Simulation summary

Q: What does HSE06 hybrid DFT give for α-sodium antimony disulfide (geometry: r2SCAN)?
A: The calculated energy gap is 1.6 eV.
As measured, it has an optical gap of 1.73 eV (at room temperature, by diffuse reflectance, on a powder).